Simulation summary

γ-molybdenum monocarbide (P-6m2, hexagonal); rSCAN; average volume per atom 10.3 Å³/atom
CuNaClI (P3m1, trigonal); GW (G0W0 from PBEsol); theoretical VBM–CBM gap 2.73 eV
GaLiCo4Ge2 (P4/nmm, tetragonal), 2:2 superlattice; PET-OMat-S (machine-learned potential); heat of formation -0.21 eV/atom
PdLuLiSi (F-43m, cubic); r²SCAN; hole conductivity effective mass (directional harmonic mean) 0.224 m_e
PtNiFe2V (P2/m, monoclinic), 1:1 superlattice; MACE-MPA-0 (machine-learned potential); heat of formation -0.20 eV/atom
HgCuZn6Mn2Zr2 (R3m, rhombohedral), 2:2 superlattice; r²SCAN; average volume per atom 15.7 Å³/atom
Ca3SiO (Pm-3m); r2SCAN+D3(BJ)-ATM; average volume per atom 20.4 Å³/atom; vs experiment: Ca3SiO (Pnma): volume 20.98 Å³/atom (diffraction)
VCaSrO3 (P2/m, monoclinic), 1:1 superlattice; GGA-PBEsol (remark: not the ground state); average volume per atom 12.9 Å³/atom
2H-tin disulfide (P-3m1, trigonal); HSE06+D3; volumetric mass density 4.334 g cm⁻³; mean distance to the closest neighbouring atom 2.557 Å; cell length a 3.648 Å; lattice constant c 6.079 Å; average distance from S to its 3 nearest neighbors 2.557 Å; vs experiment: density 4.5 g/cm³ (288 to 298 K), a = 3.649, c = 5.902 Å (single crystal, grown by chlorine vapor transport, 730-680 C, X-ray diffraction)
InSb2Te4, two-dimensional (2D) nanosheet, 2L, θ = 180°, Te aligned over a deeper Te atom; LDA (remark: doubtful); D(E) averaged from about 0.2 eV below to about 0.2 eV above EF 0.504 states/eV per atom
magnesium metastannate (Cmcm, orthorhombic); r²SCAN; heat of formation -2.20 eV/atom
PdNbTa (P4/mbm, tetragonal), 1:1 superlattice; TM (remark: doubtful: it includes the strain energy of another functional's geometry); heat of formation -0.07 eV/atom
Ni2Co3Y (P6/mmm, hexagonal); MS-B86bl; D(E) averaged from about 0.4 eV below to about 0.4 eV above EF 1.079 states/eV per atom; spin polarisation of the electronic states near the Fermi level -66.85 %; maximum site-projected spin moment 1.643 μ_B
InFe2S2 (I4/mmm, tetragonal); GGA-PBEsol; D(E) averaged from about 0.4 eV below to about 0.4 eV above EF 0.423 states/eV per atom
indium(I) chloride (Fm-3m, cubic); GW (G0W0 from r2SCAN); theoretical VBM–CBM gap 2.27 eV
ordered HgSn0.5Ge0.5AsP (C2, monoclinic), 1:1 superlattice; MACE-MPA-0 (machine-learned potential); heat of formation 0.04 eV/atom
orthorhombic nickel germanide; r²SCAN; reflectance R at λ = 589 nm 55.16 %; refractive index at 589 nm 3.342; extinction coefficient κ (λ = 589 nm) 3.311; refractive index at 193 nm 1.216; extinction coefficient κ (λ = 193 nm) 2.497
ordered Ta0.5Nb0.5SeS (Cm, monoclinic), 1:1 superlattice; optB88-vdW; D(E) averaged from about 0.4 eV below to about 0.4 eV above EF 0.516 states/eV per atom
CuEuSeF (P4/nmm, tetragonal); GGA-PBEsol; average volume per atom 16.9 Å³/atom; vs experiment: volume 18.14 Å³/atom (diffraction)
VMn2Si (F-43m, cubic); rMS-RPBEl; D(E) averaged from about 0.4 eV below to about 0.4 eV above EF 0.714 states/eV per atom; spin polarisation of the electronic states near the Fermi level 25.83 %; maximum site-projected spin moment 2.330 μ_B
LaFeGe (P4/nmm); GGA-PBEsol; compression modulus 73 GPa
ordered Sr0.5Ca0.5Mg2InO (P4/mmm, tetragonal), 2:2 superlattice; AM05; D(E) averaged from about 0.4 eV below to about 0.4 eV above EF 0.337 states/eV per atom
Ba2CuAgSb2 (P-3m1), 2 + 2 superlattice; GGA-PBEsol; compression modulus 48 GPa
SnCoCa (P4/nmm, tetragonal); MACE-MPA-0 (machine-learned potential); isotropic shear modulus μ (Hill approximation) 25.21 GPa; Young's modulus (Voigt–Reuss–Hill average) 63.68 GPa; c11 88.10 GPa; c12 24.77 GPa; c13 26.48 GPa; c33 72.33 GPa